MACE-MPA-0 (machine-learned potential) predicts that AlTlO<sub>2</sub> [Ima2] has a volume of 16 Å^3/atom. Experiment gives AlTlO2 (R-3m) a volume of 14.90 Å³/atom (diffraction). PBEsol predicts that Ti<sub>3</sub>Si<sub>5</sub>C<sub>8</sub> [P3m1] (-2% (11-20) biaxial strain) has a volume of 11 Å^3/atom. PBEsol gives LiPt<sub>4</sub>Sc<sub>5</sub> [P4/mmm] (-0.8% (001) biaxial strain) a volume of 18 Å^3/atom. HSE06+D3 predicts that C<sub>8</sub>H<sub>6</sub>S<sub>2</sub> [P2<sub>1</sub>/c] has a volume of 12 Å^3/atom. When C8H6S2 (P21/c) is measured, the volume is 11.00 Å³/atom (100 K, diffraction). HSE12s gives Li<sub>8</sub>AuCu [I4<sub>1</sub>/a] (-1% (001) biaxial strain) a volume of 16 Å^3/atom. MACE-MPA-0 (machine-learned potential) gives Co<sub>7</sub>Nb<sub>2</sub> [C2/m] (+1.6% (100) biaxial strain) a volume of 12 Å^3/atom. HSE06+D3 predicts that CSe [P2<sub>1</sub>3] (remark: doubtful: two programs disagree under rev-vdW-DF2) has a volume of 37 Å^3/atom. vdW-DF3-opt1 gives Mo<sub>2</sub>PrSi<sub>2</sub>C [P4/mmm] a volume of 16 Å^3/atom. Measurements on it find a volume of 16.01 Å³/atom (295 K, diffraction). PBEsol predicts that ordered Zr<sub>0.5</sub>Ti<sub>0.5</sub>NiSi [P-4m2] has a volume of 15 Å^3/atom. r2SCAN gives CoKF<sub>3</sub> [P4/mmm] (under uniaxial strain of -0.75% in the [001] direction) a volume of 13 Å^3/atom. In experiments on unstrained CoKF3 (Pm-3m), the volume is 13.49 Å³/atom (diffraction). r2SCAN+SOC gives Zr2CuAsP [P3m1] (at 5 GPa) a volume of 17 Å^3/atom. CHGNet 0.3.0 (machine-learned potential) gives Cu<sub>5</sub>Sn<sub>2</sub>S<sub>7</sub> [C2] (+1.2% (100) biaxial strain) a volume of 20 Å^3/atom. Experimentally, unstrained Cu5Sn2S7 (C2) has a volume of 19.59 Å³/atom (293 K, diffraction). PET-OMat-S (machine-learned potential) predicts that GaHf<sub>2</sub>Si<sub>2</sub> [Immm] has a volume of 17 Å^3/atom. MACE-MPA-0 (machine-learned potential) gives PtHfSr<sub>2</sub>O<sub>6</sub> [C2/m] (pressure: 20 GPa) a volume of 12 Å^3/atom. rVV10 predicts that R-Nb2O5 [C2/m] has a volume of 14 Å^3/atom. In the lab, it shows a volume of 14.64 Å³/atom (diffraction). mBEEF predicts that CdAs2 [I4122] (+1% biaxial strain in the (110) plane) has a volume of 26 Å^3/atom. PBEsol gives Cu<sub>4</sub>IrTa [F-43m] a volume of 12 Å^3/atom. PBEsol gives AlMn<sub>5</sub>Ti<sub>6</sub> [Immm] a volume of 13 Å^3/atom. PBEsol gives NaCuCdS2 [P3m1] (at 1.5 GPa) a volume of 19 Å^3/atom. SevenNet-l3i5 (machine-learned potential) predicts that Ta<sub>3</sub>Zr [Fm-3m] has a volume of 19 Å^3/atom. PBEsol predicts that Cu<sub>7</sub>Ni<sub>5</sub> [P3m1] (pressure: 1.5 GPa) has a volume of 11 Å^3/atom. SevenNet-l3i5 (machine-learned potential) predicts that wurtz-stannite Cu<sub>2</sub>MgSiS<sub>4</sub> (-1% (001) biaxial strain) has a volume of 19 Å^3/atom. Experimentally, unstrained Cu2MgSiS4 (Pmn21) has a volume of 18.83 Å³/atom (293 K, diffraction). PET-MAD-S 1.6+D3(BJ) (machine-learned potential) predicts that Sr<sub>2</sub>TeSe<sub>2</sub> [I4/mmm] (pressure: 3 GPa) has a volume of 28 Å^3/atom. PET-OMat-S (machine-learned potential) predicts that CuNi<sub>2</sub>Al<sub>4</sub>Co [P4mm] has a volume of 12 Å^3/atom.